Computed values

Compound & Symmetry & System & Theory & Remark & Result & experimental value \\
\hline
Ba2S3Sn & C2/c, No. 15 & - & MS2 & - & theoretical band gap 2.00 eV & - \\
Ca2Te3Zn & P6_322, No. 182 & - & PET-OMat-S (machine-learned potential) & - & energy of formation -1.05 eV/atom & - \\
Al2CuTi3 & P4/mmm, No. 123 & - & DFT (LDA) & - & energy of formation -0.32 eV/atom & - \\
NiV & P4/mmm, No. 123 & - & DFT (LDA) & - & elastic Debye temperature 514.7 K & - \\
HfRhPtPd & Pmmm & - & DFT-PBEsol & - & bulk modulus 237 GPa & - \\
AgAu4Ba2MgZn4 & C2/m, No. 12 & - & PET-OMat-S (machine-learned potential) & - & energy of formation -0.47 eV/atom & - \\
hexagonal close-packed Al & - & +1.6% uniaxial strain along [0001], other dimensions held & vdW-DF2 & doubtful & energy relative to the unstrained cell 1.020 meV/atom & - \\
Se4TiZr & P2/m, No. 10 & - & r2SCAN+rVV10 & - & volume 23.8 Å³/atom & volume 23.13 Å³/atom (diffraction) \\
NaRa2O6Cl & Fm-3m & - & TM & doubtful & hole mass (harmonic mean over directions) 2.861 m_e & - \\
B2 PdCu & Pm-3m & - & DFT-PBEsol & - & density of states within about 0.2 eV of the Fermi level 1.003 states/eV per atom; mean Fermi velocity 3.056 10⁵ m/s & - \\
BrF3Na2Pd & Amm2, No. 38 & - & OFR2 & - & theoretical smallest direct gap 0.239 eV & - \\
CaMgO6Ti2 & R3, No. 146 & - & SOGGA & - & energy of formation -3.08 eV/atom & - \\
GaInO7Zn4 & P6_3/mmc, No. 194 & -1.2% biaxial strain in the (11-20) plane & PBEsol+D3 & - & theoretical band gap 1.15 eV & GaInO7Zn4 (amorphous): optical gap 2.85 eV (298 K, nominal target composition, film Zn content differs, Tauc plot) \\
HfMoN3Nb & P312, No. 149 & - & DFT (LDA) & doubtful: it includes the strain energy of another functional's geometry & energy of formation -1.62 eV/atom & - \\
Cd3S2Se4Zn3 & P3m1, No. 156 & +1.6% uniaxial strain along [1-100], other dimensions held & DFT-HSE06 & - & theoretical smallest direct gap 1.731 eV; energy relative to the unstrained cell 1.663 meV/atom; uniaxial stress, positive in tension 1.324 GPa & - \\
BeCd4S5 & I-4m2, No. 119 & - & SevenNet-l3i5 (machine-learned potential) & - & volume 23.5 Å³/atom & - \\
Ge2HfNi2 & I4/mmm, No. 139 & - & DFT-r2SCAN & without LO-TO splitting & top optical phonon 306 cm-1 & - \\
F6HfMg & Fm-3m, No. 225 & - & DFT-PBEsol & - & shear modulus (Hill average) 38.00 GPa; Young's modulus (Hill average) 98.13 GPa; elastic constant C11 192.4 GPa; elastic constant C12 21.33 GPa; elastic constant C44 20.52 GPa & - \\
Be2Cd2SeTe3 & P3m1, No. 156 & - & r2SCAN+rVV10 & - & volume 26.8 Å³/atom & - \\
Al6Hf2Zr & P6/mmm, No. 191 & - & DFT-r2SCAN & - & density 6.396 g/cm³; mean distance to the nearest neighbour 2.688 Å; lattice constant a 7.653 Å; lattice constant c 3.123 Å; mean distance from the Hf site to its 14 nearest neighbours 3.007 Å & - \\
Co4Mn3Zn & R-3m, No. 166 & - & DFT-HSE06 & doubtful & volume 13.8 Å³/atom & - \\
Al2In2AsSb3 & C2 & - & DFT-r2SCAN & - & density 4.953 g/cm³; mean distance to the nearest neighbour 2.602 Å; lattice constant a 13.88 Å; lattice constant b 6.248 Å; lattice constant c 6.246 Å; β of the conventional cell 116.4 ° & - \\
LaPPt & P-6m2, No. 187 & - & DFT-PBEsol & - & bulk modulus 125 GPa & - \\
Ga4HfPt2Zr & Amm2, No. 38 & at 8 GPa & DFT-r2SCAN & - & density of states within about 0.2 eV of the Fermi level 0.319 states/eV per atom & - \\